First-principles data

When beta-Li3TaO4 (C2/c) is calculated with HSE, the theoretical least direct gap is 6.38 eV, the theoretical band gap with spin-orbit coupling is 6.26 eV, the density is 5.92 g/cm³ and the energy above competing phases is -21 meV/atom. Measurements on Li3TaO4 (C2/c) find a smallest direct gap of 4.85 eV (diffuse reflectance). When OP2Sr3 (R-3c) is calculated with HSE, the theoretical least direct gap is 2.15 eV. We ran HSE on BaCsF12K2LiMg3 (Cmcm) and found that its theoretical least direct gap is 7.32 eV. When LiBaAl3N4 (Cm) is calculated with HSE, the theoretical least direct gap is 3.21 eV. We ran HSE on C3Sr2 (C2/m) and found that its theoretical least direct gap is 1.21 eV and its theoretical band gap with spin-orbit coupling is 1.21 eV. When AgF (Cmcm) is calculated with HSE, the theoretical least direct gap is 1.98 eV. In experiments on AgF (Fm-3m), the smallest direct gap is 4.63 eV (single crystal, direct transition at zone centre). When NaTiO(PO4) (P21/c) is calculated with HSE, the theoretical least direct gap is 4.96 eV. We ran r2SCAN+rVV10 on GeOsSe (Pmn21) and found that its theoretical least direct gap is 1.04 eV.